First-principles data

r²SCAN run on TiInN2 [P4/nmm], 2 + 2 superlattice finished: density = 7.076 g/cm³, mean distance to the nearest neighbour = 2.120 Å, lattice constant a = 3.114 Å, lattice constant c = 9.229 Å, mean distance from Ti to its 6 nearest neighbours = 2.202 Å, mean distance from In to its 6 nearest neighbours = 2.273 Å
GGA-PBEsol run on rock salt yttrium monosulphide [Fm-3m] finished: density = 4.939 g/cm³, mean distance to the nearest neighbour = 2.729 Å, lattice constant a = 5.459 Å, mean distance from the Y site to its 6 nearest neighbours = 2.729 Å [lab value: density 4.92 g/cm³ (cubic), a = 5.492 Å]
GGA-PBEsol run on InBN2 [P-4m2] finished: density = 6.459 g/cm³, mean distance to the nearest neighbour = 1.775 Å, lattice constant a = 2.916 Å, lattice constant c = 4.644 Å, mean distance from the B site to its 4 nearest neighbours = 1.664 Å
GGA-PBEsol run on WC-type niobium mononitride finished: density = 8.331 g/cm³, mean distance to the nearest neighbour = 2.216 Å, lattice constant a = 2.935 Å, lattice constant c = 2.856 Å, mean distance from the Nb site to its 6 nearest neighbours = 2.216 Å [lab value: a = 2.95 Å (WC type, Nb-rich limit of homogeneity range); NbN (NaCl type, Fm-3m): density 8.4 g/cm³]
GGA-PBEsol run on Li2IrGa [F-43m] finished: density = 8.829 g/cm³, mean distance to the nearest neighbour = 2.564 Å, lattice constant a = 5.920 Å, mean distance from the Ir site to its 8 nearest neighbours = 2.564 Å
GGA-PBEsol run on TiTa2N3 [P-6m2] finished: density = 12.16 g/cm³, mean distance to the nearest neighbour = 2.181 Å, lattice constant a = 2.911 Å, lattice constant c = 8.406 Å, mean distance from the Ta site to its 6 nearest neighbours = 2.197 Å
GGA-PBEsol run on zinc-blende GaAs [F-43m], -2% biaxial strain in the (001) plane finished: density = 5.410 g/cm³, mean distance to the nearest neighbour = 2.435 Å, shortest distance from Ga to its first shell of neighbours = 2.435 Å, longest distance from Ga to its first shell of neighbours = 2.435 Å, strain normal to the (001) plane = 1.793 % [lab value: unstrained GaAs (F-43m): density 5.318 g/cm³ (298 K)]
GGA-PBEsol run on Ag3Sn [Pm-3m] finished: density = 10.11 g/cm³, mean distance to the nearest neighbour = 2.950 Å, lattice constant a = 4.172 Å, mean distance from the Sn site to its 12 nearest neighbours = 2.950 Å [lab value: Ag3Sn (Cu3Ti type (oP8), Pmmn): density 9.93 g/cm³]
GGA-PBEsol run on Ga2AlSb3 [P3m1] finished: density = 5.107 g/cm³, mean distance to the nearest neighbour = 2.651 Å, lattice constant a = 4.337 Å, lattice constant c = 10.61 Å, mean distance from the Sb site to its 4 nearest neighbours = 2.655 Å
GGA-PBEsol run on half-Heusler titanium cobalt antimonide, +1.2% biaxial strain in the (001) plane finished: density = 7.586 g/cm³, mean distance to the nearest neighbour = 2.533 Å, shortest distance from Sb to its first shell of neighbours = 2.533 Å, longest distance from Sb to its first shell of neighbours = 2.533 Å, strain normal to the (001) plane = -0.744 %
GGA-PBEsol run on Cu4ICl3 [P-43m] finished: density = 4.971 g/cm³, mean distance to the nearest neighbour = 2.340 Å, lattice constant a = 5.461 Å, mean distance from I to its 4 nearest neighbours = 2.543 Å, mean distance from Cl to its 4 nearest neighbours = 2.311 Å
GGA-PBEsol run on Hg4SeS3 [P-43m] finished: density = 7.694 g/cm³, mean distance to the nearest neighbour = 2.568 Å, lattice constant a = 5.953 Å, mean distance from S to its 4 nearest neighbours = 2.557 Å, mean distance from Se to its 4 nearest neighbours = 2.641 Å